DFT results

r2SCAN predicts that Ge6SSe3Te2 in C2/m (at 4.5 GPa) has a volume of 21.7 Å³/atom.
PET-OMAD-S (machine-learned potential) predicts that Al3Ga3N5Sb in Cm has a volume of 13.2 Å³/atom.
PBEsol predicts that Ta2WMo2C5 in P3m1 (+1% biaxial strain in the (0001) plane) has a volume of 10.8 Å³/atom.
rev-vdW-DF2 predicts that ScGe2SbTe5 in P3m1 (+0.8% uniaxial strain along [1-100]) has a volume of 29.3 Å³/atom.
MACE-MPA-0 (machine-learned potential) gives Ga2InAs2Sb in P3m1 a volume of 27.9 Å³/atom.
optB88-vdW gives Bi2Sb2S3Se3 in R3m (at 4 GPa) a volume of 25.5 Å³/atom.
PBE predicts that AlGaTi2 in P4/mmm (+4.5% uniaxial strain along [110]) has a volume of 16.3 Å³/atom.
Experimentally, Mg3Sb2 (P-3m1) has a volume of 26.18 Å³/atom (diffraction). r2SCAN predicts that Mg3Sb2 in P-3m1 has a volume of 26.2 Å³/atom.